Compound, Symmetry, System, Method, Remark, Result, measured
orthorhombic HfZrNbN3, "Imm2, #44", "neutral Nb on the Hf site, 30-atom host supercell", r2SCAN meta-GGA, -, "avg. 1NN radial relaxation around the defect (+ outward, − inward) 0.079 Å; maximum host-atom displacement 0.197 Å", -
B2 WMo, "Pm-3m, #221", "(110) face, 8.9-Å-thick slab", DFT (PBEsol), -, γ_surf 3.36 J/m2, -
hexagonal WSiC2, "P63mc, #186", "neutral Si vacancy, relative to the pure elements, supercell of 32 atoms", RPBE, doubtful: it includes the strain energy of another functional's geometry, formation energy 3.68 eV, -
tetragonal B2SbAs, "P-4m2, #115", -, GW (G0W0 from PBE), -, theoretical band gap 1.19 eV, -
InS, -, atomically thin sheet, HSE06 hybrid DFT, -, electron affinity χ 4.01 eV, -
Al2PAs, Pmn21, "(110) surface, 10.2 Å film", r2SCAN meta-GGA, -, electron affinity χ 3.71 eV, -
MgTe, -, "thin film exposing the (11-20) face, approximately 9 Å thick, with S on the outermost Te sites", HSE06 hybrid DFT, -, electron affinity χ 3.04 eV, -
Th2Zn17-type Th2Co17, -, "neutral Co vacancy (site 4 of 4), Co-rich limit, 38-atom supercell", DFT (PBEsol), -, formation energy 1.64 eV, -
hexagonal NiSb, -, "(11-20) face, 7.8-Å-thick slab", PET-OMat-S (machine-learned potential), -, γ_surf 0.94 J/m2, -
orthorhombic Sr2CuO3, "Immm, #71", "neutral Sr vacancy, relative to the pure elements, supercell of 30 atoms", r2SCAN meta-GGA, doubtful: it includes the strain energy of another functional's geometry, formation energy 6.32 eV, -
tetragonal ZrSn3O8, "I-42m, #121", -, rigid-ion Morse (force field), -, mean atomic volume 11.4 Å3/atom, -
cubic Cs2AgTiF6, "Fm-3m, #225", -, RPBE, -, magnetic moment per atom 0.10 μB per atom, -
C54-TiSi2, -, -, DFT (PBE), -, heat of formation -0.56 eV per atom, "formation enthalpy = -0.5904 eV/atom (powder, high-temperature calorimetry)"
MgCd2ZnTe4, Cm, "(010) surface, 11.5 Å film", DFT (PBE), -, ionization potential 5.38 eV, -
SrAl4, I4/mmm, "(100) surface, 6.6 Å film", DFT (PBE), doubtful: it includes the strain energy of another functional's geometry, γ_surf 0.90 J/m2, -
orthorhombic InAlAsSb, "Pmm2, #25", "neutral In on the Sb site, relative to the pure elements, supercell of 32 atoms", PET-OMAD-S (machine-learned potential), -, formation energy 1.55 eV, -
Mg2Cd2S2TeSe, Cmm2, -, r²SCAN+rVV10, doubtful: it includes the strain energy of another functional's geometry, alloy formation enthalpy from the Pmm2 parent compounds MgCdSSe and MgCdSTe 6.364 meV per atom, -
Bi2Sb2SeTe5, -, "neutral Bi vacancy (next to 1 Se and 5 Te) in a sheet, relative to the pure elements, supercell of 20 atoms", DFT (PBE), doubtful: it includes the strain energy of another functional's geometry, formation energy 1.75 eV, -
orthorhombic IrPt7, "Cmmm, #65", "Ag dopant on an Ir site, 1 out of 4", DFT (PBEsol), -, lattice parameter along the a axis 5.538 Å; b lattice parameter 11.07 Å; c 3.909 Å; ⟨d⟩ from the doped site to its 12 NNs 2.782 Å; volumetric strain based on volume per atom 0.439 %, -
rutile-type CaBr2, P42/mnm, "(001) surface, 4.4 Å film", PBEsol+D3, -, ionization potential 7.36 eV, -
CSi5, C2/m, "P substituting for C, 1 in 6", DFT-LDA, doubtful: it includes the strain energy of another functional's geometry, substitution energy -1.25 eV, -
Li4C2SO5, C2, -, DFT (PBEsol), -, density 2.078 g/cm³; mean nearest-neighbour (NN) spacing 1.537 Å; lattice parameter along the a axis 8.893 Å; b lattice parameter 5.236 Å; c 6.225 Å; interaxial angle β in the conventional cell 115.4 °, -
tetragonal BaSrTiHfO6, "I-4, #82", -, MACE-MPA-0 (machine-learned potential), -, ΘD (elastic) 519.9 K, -
orthorhombic CdCuGe, "Ima2, #46", "(010) face, 9.5-Å-thick slab", DFT (PBE), doubtful: it includes the strain energy of another functional's geometry, γ_surf 0.80 J/m2, -